HSE06 predicts that cubic boron monoarsenide has a B (HSE06) of 146 GPa, a G_HSE06 of 139 GPa and a modulus of elasticity (HSE06) of 317 GPa. In experiments on it, the bulk modulus is 142 GPa (cubic, single crystal), the shear modulus is 128 GPa (zinc blende, single crystal, from measured elastic constants) and the Young's modulus is 388 GPa (cubic, single crystal).
r²SCAN+rVV10 predicts that rhombohedral Cu2YBa2Si2 (R-3m, no. 166) has an E_form of -0.49 eV/atom.
r²SCAN+rVV10 predicts that tetragonal Sr10Sb2Te7 (I-4m2, no. 119) has an atomic volume of 37.7 Å³/atom.
r2SCAN gives a (221)-oriented cubic AlZrNi2 surface (Fm-3m, no. 225) (treated as non-magnetic) a surface energy σ of 2.07 J/m2.
HSE06 gives triclinic LiSc12N6H11F30 (P1, no. 1) a theoretical band gap Eg of 4.90 eV.
r2SCAN predicts that cubic Sc8C3O5 (P4132, no. 213) has an atomic volume of 11.7 Å³/atom.
r2SCAN predicts that Zr2NiAlSi3Te2 (C2221) has an atomic volume of 19.3 Å³/atom.
r²SCAN+D4 gives rhombohedral CrGa2Te3 (R3m, no. 160) a density ρ of 5.91 g cm⁻³, an E_hull (compound itself excluded from the hull) of 172 meV per atom and a density of states at the Fermi level of 0.45 per eV per atom.
HSE06 predicts that Li7CuF8 (Fm-3m) has a theoretical band gap Eg of 4.58 eV.
r²SCAN+rVV10 predicts that HfTe2 (R-3m) has a sliding barrier ΔE_slide of 3.07 meV/Å^2 and a sliding barrier ΔE_slide (larger value if there are two inequivalent gaps) of 3.07 meV/Å^2.
r2SCAN predicts that a (010)-oriented orthorhombic Nb5Ru3O16 surface (Cmm2, no. 35) has a WF of 5.42 eV.
r2SCAN predicts that tetragonal ZrHf4C4 (I4/m, no. 87) has a theoretical band gap Eg of 0.00 eV.